With r2SCAN, we obtain for Li₂Si₂O₅ (space group Imm2) (temperature: 300) a phonon thermal conductivity along the c axis at 300 K from r2SCAN Boltzmann transport calculations of 10.29 W m⁻¹ K⁻¹.
Calculations on Sr₂AgSc₂Ge₂VO₁₂ (space group I4₁/acd) (temperature: 300) with r2SCAN yield a phonon thermal conductivity along the c axis at 300 K from r2SCAN Boltzmann transport calculations of 2.00 W m⁻¹ K⁻¹.
Calculations on Ba₄Ca₂LaAgHf₈O₂₄ (space group Pm) (temperature: 300) with r2SCAN yield a phonon thermal conductivity along the c axis at 300 K from r2SCAN Boltzmann transport calculations of 1.63 W m⁻¹ K⁻¹.
Calculations on ZnBeTe₂ (space group P4̄m2) (temperature: 300) with r2SCAN yield a phonon thermal conductivity along the c axis at 300 K from r2SCAN Boltzmann transport calculations of 17.70 W m⁻¹ K⁻¹.
Calculations on Ba2AlTaO6 (space group Fm-3m) (temperature: 300) with r2SCAN yield a phonon thermal conductivity along the c axis at 300 K from r2SCAN Boltzmann transport calculations of 8.93 W m⁻¹ K⁻¹.
With r2SCAN, we obtain for Ge₄WO₁₁ (space group P1̄) (temperature: 300) a phonon thermal conductivity along the c axis at 300 K from r2SCAN Boltzmann transport calculations of 16.97 W m⁻¹ K⁻¹.
Calculations on In5AsP4 (space group I-4) (temperature: 300) with r²SCAN+rVV10 yield a phonon thermal conductivity along the c axis at 300 K from r2SCAN Boltzmann transport calculations of 36.51 W m⁻¹ K⁻¹.
With r2SCAN, we obtain for GaAl4N5 (space group R3m) (temperature: 300, grain: 20) a phonon thermal conductivity along the c axis at 300 K from r2SCAN Boltzmann transport calculations of 64.76 W m⁻¹ K⁻¹.
Calculations on ZrSn₂O₆ (space group Pbcn) (temperature: 300) with r2SCAN yield a phonon thermal conductivity along the c axis at 300 K from r2SCAN Boltzmann transport calculations of 13.67 W m⁻¹ K⁻¹ and a κ_lat/α_linear (r2SCAN, 300 K) of 3.71 MW/m.
Measurements on ZnO (P63mc) find a thermal conductivity of 54 W/(m K) (single crystal, along c, 300 K). Calculations on zinc-blende ZnO (temperature: 300) with r2SCAN yield a phonon thermal conductivity along the c axis at 300 K from r2SCAN Boltzmann transport calculations of 53.00 W m⁻¹ K⁻¹.
Calculations on LaSc₃Te₆ (space group C2/m) (temperature: 300) with r2SCAN yield a phonon thermal conductivity along the c axis at 300 K from r2SCAN Boltzmann transport calculations of 2.23 W m⁻¹ K⁻¹.
With r2SCAN, we obtain for ordered Mg₀.₅Hg₀.₂₅Zn₀.₂₅Sb (space group P2₁) (temperature: 300) a phonon thermal conductivity along the c axis at 300 K from r2SCAN Boltzmann transport calculations of 0.61 W m⁻¹ K⁻¹.
With r2SCAN, we obtain for YAg₂Zn₂(AsO₄)₃ (space group I4₁/acd) (temperature: 300) a phonon thermal conductivity along the c axis at 300 K from r2SCAN Boltzmann transport calculations of 2.13 W m⁻¹ K⁻¹.
With r2SCAN, we obtain for Ag2CdSnTe4 (space group I-4) (temperature: 300) a phonon thermal conductivity along the c axis at 300 K from r2SCAN Boltzmann transport calculations of 1.49 W m⁻¹ K⁻¹.
With r2SCAN, we obtain for ZnBPO (space group R3m) (temperature: 300, grain: 20) a phonon thermal conductivity along the c axis at 300 K from r2SCAN Boltzmann transport calculations of 26.65 W m⁻¹ K⁻¹.
With r²SCAN+rVV10, we obtain for ZnBe₄Se₅ (space group R3m) (temperature: 300) a phonon thermal conductivity along the c axis at 300 K from r2SCAN Boltzmann transport calculations of 16.69 W m⁻¹ K⁻¹.
With r2SCAN, we obtain for ordered Mg₀.₂₅Zn₀.₇₅O (space group P4̄3m) (temperature: 300) a phonon thermal conductivity along the c axis at 300 K from r2SCAN Boltzmann transport calculations of 34.42 W m⁻¹ K⁻¹.
Calculations on ordered W₀.₅Mo₀.₅TeS (space group Pmc2₁) (temperature: 300) with r²SCAN+rVV10 yield a phonon thermal conductivity along the c axis at 300 K from r2SCAN Boltzmann transport calculations of 3.75 W m⁻¹ K⁻¹.
With r²SCAN+rVV10, we obtain for ZnAlAsSe (space group R3m) (temperature: 300) a phonon thermal conductivity along the c axis at 300 K from r2SCAN Boltzmann transport calculations of 16.57 W m⁻¹ K⁻¹.
Calculations on Cs2PbGe (space group I-42d) (temperature: 300) with r2SCAN yield a phonon thermal conductivity along the c axis at 300 K from r2SCAN Boltzmann transport calculations of 0.18 W m⁻¹ K⁻¹.
With r2SCAN, we obtain for SrSi4O9 (space group P-6c2) (temperature: 300) a phonon thermal conductivity along the c axis at 300 K from r2SCAN Boltzmann transport calculations of 6.31 W m⁻¹ K⁻¹.
With r2SCAN, we obtain for MgHfTeO₆ (space group P312) (temperature: 300) a phonon thermal conductivity along the c axis at 300 K from r2SCAN Boltzmann transport calculations of 19.34 W m⁻¹ K⁻¹.
Calculations on Ba₂HgTe₃ (space group Pnma) (temperature: 300) with r2SCAN yield a phonon thermal conductivity along the c axis at 300 K from r2SCAN Boltzmann transport calculations of 0.44 W m⁻¹ K⁻¹.
With r²SCAN+rVV10, we obtain for CsInSb₄ (space group Pnma) (temperature: 300) a phonon thermal conductivity along the c axis at 300 K from r2SCAN Boltzmann transport calculations of 0.59 W m⁻¹ K⁻¹.
With r2SCAN, we obtain for MgGe(BO₃)₂ (space group R3̄) (temperature: 300) a phonon thermal conductivity along the c axis at 300 K from r2SCAN Boltzmann transport calculations of 12.84 W m⁻¹ K⁻¹.
Calculations on KBeAlAsP (space group Imm2) (temperature: 300) with r²SCAN+rVV10 yield a phonon thermal conductivity along the c axis at 300 K from r2SCAN Boltzmann transport calculations of 1.66 W m⁻¹ K⁻¹.
Calculations on Ge2Si5As (space group P-3m1) (temperature: 300) with r²SCAN+D4 yield a phonon thermal conductivity along the c axis at 300 K from r2SCAN Boltzmann transport calculations of 2.57 W m⁻¹ K⁻¹.
Calculations on α-MoO₃ (space group Pnma) (temperature: 300) with r²SCAN+rVV10 yield a phonon thermal conductivity along the c axis at 300 K from r2SCAN Boltzmann transport calculations of 11.95 W m⁻¹ K⁻¹.
With r2SCAN, we obtain for Cu₂ZnSiSe₄ (space group I4̄) (temperature: 300) a phonon thermal conductivity along the c axis at 300 K from r2SCAN Boltzmann transport calculations of 5.15 W m⁻¹ K⁻¹.
Calculations on BeGa2O4 (space group R-3) (temperature: 300) with r2SCAN yield a phonon thermal conductivity along the c axis at 300 K from r2SCAN Boltzmann transport calculations of 19.47 W m⁻¹ K⁻¹ and a κ_lat/α_linear (r2SCAN, 300 K) of 9.69 MW/m.
Measurements on AlSb (F-43m) find a thermal conductivity of 57 W/(m K) (300 K, handbook value). With r2SCAN, we obtain for cubic AlSb (temperature: 300) a phonon thermal conductivity along the c axis at 300 K from r2SCAN Boltzmann transport calculations of 61.50 W m⁻¹ K⁻¹ and a κL(isotopically pure)/κL(natural) − 1 (r2SCAN, 300 K) of 5.7 %.
Calculations on Ga₃Rh₅O₁₂ (space group R3) (temperature: 300) with r2SCAN yield a phonon thermal conductivity along the c axis at 300 K from r2SCAN Boltzmann transport calculations of 24.33 W m⁻¹ K⁻¹.